DFT results

HSE12s gives sodium platinum fluoride (Na<sub>2</sub>PtF<sub>6</sub>) in Fm-3m a computed band gap of 5.4 eV. WC gives AlBN2 in P-4m2 a computed band gap of 3.0 eV. PBEsol gives intermetallic ZrNbWPd in Immm (+2% strain along [010], no Poisson relaxation) a lowest optical phonon at the zone centre (negative if imaginary) of 48.81 cm⁻¹. r2SCAN predicts that potassium magnesium copper selenide (KMgCuSe<sub>2</sub>) in P2/c has a lowest optical phonon at the zone centre (negative if imaginary) of -39.16 cm⁻¹, a mean electronic relative permittivity of 4.391 and a long-wavelength refractive index (mean over directions) of 2.095. DD-PBE0 gives lithium aluminum gallium iodide (Li<sub>2</sub>AlGaI<sub>8</sub>) in C2 (uniaxial strain ε = +1.5% along [001]) a computed smallest direct gap of 4.909 eV. r2SCAN predicts that InGa2Al2P5 in I-4m2 has a formation energy of -0.6 eV per atom. PET-OMat-S (machine-learned potential) gives zirconium gallium silicide (Zr<sub>2</sub>GaSi<sub>2</sub>) in C2/c a lowest optical phonon at the zone centre (negative if imaginary) of 90.79 cm⁻¹. r2SCAN gives Ag2Al2STeSe2 in C2, No. 5 ((001) plane strained biaxially by +1%) (remark: without LO-TO splitting) a highest zone-center phonon of 404 cm⁻¹. As measured, unstrained ZnSe (F-43m) has a volume of 22.76 Å³/atom (diffraction). PET-OMat-S (machine-learned potential) gives zinc-blende ZnSe (uniaxial strain ε = +3% along [001]) a volume of 24 Å³ per atom. PBEsol predicts that Cd4SSe3 in Pmmm has a formation energy of -0.5 eV per atom. PBEsol predicts that zinc titanium tin oxide (Zn<sub>2</sub>TiSnO<sub>6</sub>) in R3 (fixed Zn<sub>2</sub>TiGeO<sub>6</sub> cell) has a lowest optical phonon at the zone centre (negative if imaginary) of 125.4 cm⁻¹. MACE-MPA-0 (machine-learned potential) gives HfZrN<sub>2</sub>O in I4mm (uniaxial strain ε = +0.5% along [110]) a volume of 18 Å³ per atom.